Computed values

Q: What does r2SCAN, corrected for spin-orbit coupling give for PbB4O7 [Pmn21]?
A: The enthalpy of formation is -2.39 eV/atom.
Experimentally, PbB4O7 (Pmn21) has a formation enthalpy of -2858 kJ/mol (298 K).

Task: estimate the rVV10 result for B$_{15}$Na [Imma].
Answer: enthalpy of formation -0.07 eV/atom

Task: estimate the LAK, Reuss's bound, as under hydrostatic pressure result for A7 antimony (remark: it relaxed far from the starting structure).
Answer: B$_{0}$ 7 GPa
When it is measured, the bulk modulus is 38.3 GPa (298 K).

Task: estimate the r2SCAN+rVV10 result for scheelite-type BaMoO4 [I41/a] (remark: the highest of several in any direction).
Answer: ω$_{LO}$(Γ) 916 cm⁻¹

Q: What does r2SCAN give for Al$_{2}$W$_{3}$O$_{12}$ (aluminum tungstate) [Pbcn]?
A: The G$_{iso}$ is 42.3 GPa, the isotropic Young's modulus is 101 GPa, the isotropic Poisson ratio ν is 0.190, the C11 is 87.8 GPa, the C12 is 16.3 GPa and the C13 is 12.0 GPa.

Task: estimate the PBEsol result for Tl$_{2}$Te (thallium(I) telluride) [C2/c].
Answer: mean atomic volume 32.0 Å³ per atom
Experimentally, Tl2Te (C2/c) has a volume of 32.68 Å³/atom (293 K, diffraction).

Task: estimate the HSEsol result for Eu$_{3}$S$_{4}$ (europium(II,III) sulfide) [I$\bar{4}$3d].
Answer: net magnetic moment μ 2.71 μ_B/atom

Task: estimate the r2SCAN result for szomolnokite (FeSO$_{4}$·H$_{2}$O).
Answer: lattice constant a 6.981 Å, b-axis length 7.641 Å, c 7.601 Å and β 115.93 deg
Experiment gives FeSO4·H2O (C2/c) a = 7.086, b = 7.55 Å (295 K, synchrotron powder X-ray diffraction, on the paper's own axes).

Task: estimate the vdW-DF2 result for monoclinic GaTe [C2/m].
Answer: mean atomic volume 35.1 Å³ per atom
As measured, it has a volume of 29.94 Å³/atom (diffraction).

Task: estimate the vdW-DF2 result for tetragonal triuranium silicide.
Answer: lattice constant a 6.293 Å and c 8.897 Å
As measured, it has a = 6.029, c = 8.696 Å (tI16).

Task: estimate the optB86b-vdW result for Ba2B6O9(OH)4 [P21].
Answer: mean atomic volume 9.9 Å³ per atom
Measurements on Ba2B6O9(OH)4 (P21) find a volume of 9.86 Å³/atom (296 K, diffraction).

Task: estimate the vdW-DF2 result for rock salt europium sulfide.
Answer: C33 118 GPa, C44 27.0 GPa and C66 27.0 GPa
Experiment gives it a C44 of 27.3 GPa (NaCl type, single crystal).

Task: estimate the MS2 result for La$_{5}$Si$_{3}$ [I4/mcm].
Answer: mean atomic volume 27.3 Å³ per atom
Measurements on La5Si3 (I4/mcm) find a volume of 28.05 Å³/atom (diffraction).

Task: estimate the optB88-vdW result for MgB$_{4}$ (magnesium tetraboride) [Pnma].
Answer: lattice constant a 5.511 Å, b-axis length 4.393 Å and c 7.381 Å
When it is measured, a = 5.464, b = 4.428, c = 7.472 Å (diffraction, on the paper's own axes).

Q: What does LAK give for rhombohedral B4C [R-3m]?
A: The G$_{iso}$ is 198 GPa, the isotropic Young's modulus is 461 GPa, the isotropic Poisson ratio ν is 0.167, the C11 is 531 GPa, the C12 is 99.0 GPa and the C13 is 64.3 GPa.
As measured, it has a shear modulus of 193 GPa (polycrystal, 295 K, ultrasonic pulse-echo overlap), a Young's modulus of 445 GPa and a Poisson's ratio of 0.17 (298 K).

Q: What does vdW-DF3-opt2 give for barite (barium sulfate)?
A: The mean atomic volume is 14.3 Å³ per atom.
Experimentally, it has a volume of 14.46 Å³/atom (diffraction).